DFT results

crystal & symmetry & case & experiment & theory & remark & calculated energy gap [eV] \\
\hline
Li2C2O4 & P21/c, no. 14 & - & - & hybrid DFT (HSE06) & - & 5.11 \\
NaHS & P213, no. 198 & - & - & hybrid DFT (HSE06) & - & 4.54 \\
LaPtCd & P-62m, no. 189 & - & - & DFT (r2SCAN) & - & 0.00 \\
CuAlTe2 & Pmc21, no. 26 & - & CuAlTe2 (I-42d): band gap = 2.06 eV & HSEsol & - & 1.72 \\
YRe4B4 & P42/n & - & - & DFT-PBE & - & 0.00 \\
monoclinic GeP & C2/m & - & band gap = 0.9 eV & hybrid DFT (HSE06) & - & 1.11 \\
TaCI & Pmmn, no. 59 & - & - & r²SCAN+rVV10 & - & 0.00 \\
MgZrF6 & Imma, no. 74 & - & - & hybrid DFT (HSE06) & - & 7.11 \\
Na2CaSc2O5 & Cm & - & - & hybrid DFT (HSE06) & - & 5.42 \\
Hf2TiO6 & P21/c, no. 14 & - & - & hybrid DFT (HSE06) & - & 4.69 \\
Zr4NiCu & I422, no. 97 & - & - & DFT (r2SCAN) & - & 0.00 \\
SiBPO6 & C2, no. 5 & - & - & an optimally tuned hybrid & - & 10.66 \\
CoPdBr5 & C2/c, no. 15 & - & - & r²SCAN+rVV10 & - & 0.71 \\
Na2Li2BaTe3 & P4mm, no. 99 & - & - & DFT (r2SCAN) & - & 2.02 \\
BaHgBr2 & Fm-3m, no. 225 & - & - & r²SCAN+rVV10 & - & 2.92 \\
ThSnF6 & P3, no. 143 & - & - & DD-r²SCANH with spin-orbit coupling & - & 7.63 \\
SrSiF6 & Fm-3m, no. 225 & - & - & evGW0 & - & 12.72 \\
InSiSe3 & C2/m, no. 12 & - & - & DD-RSH-CAM with spin-orbit coupling & - & 2.10 \\
MnSeO3 & Pnma & - & - & hybrid DFT (HSE06) & - & 4.53 \\
BiMnRuO6 & P42nm, no. 102 & - & - & DFT (r2SCAN) & - & 0.21 \\
TlCu3S2 & P63/mmc, no. 194 & - & - & DD-r²SCANH with spin-orbit coupling & - & 2.31 \\
Ge3VO7(OH) & Pm & - & - & hybrid DFT (HSE06) & - & 2.71 \\
LiNi3Si2O8 & C2/m, no. 12 & - & - & hybrid DFT (HSE06) & - & 0.00 \\
Ag4(AsO4)Cl & I-4 & - & - & hybrid DFT (HSE06) & - & 1.78 \\
Re3PdSi4 & R3, no. 146 & - & - & DFT (r2SCAN) & - & 0.00 \\
Si(CN)Cl3 & R3m, no. 160 & - & - & hybrid DFT (HSE06) & - & 6.96 \\
RbGd3S5 & Cmcm, no. 63 & - & - & DFT-PBE & - & 1.01 \\
Mn3CuC & Pm-3m, no. 221 & - & - & DFT (r2SCAN) & - & 0.00 \\
K3N2O2(N3) & P-1, no. 2 & - & - & DFT (r2SCAN) & - & 3.33 \\
CsPbCl3 & Fddd & - & - & hybrid DFT (HSE06) & - & 4.61 \\
SbPO2Cl6 & C2/m, no. 12 & - & - & r²SCAN+D4 & - & 2.81 \\
LiPrPtSn & F-43m & start: r²SCAN & - & GW (G₀W₀@r²SCAN) & 4f levels left out & 0.86 \\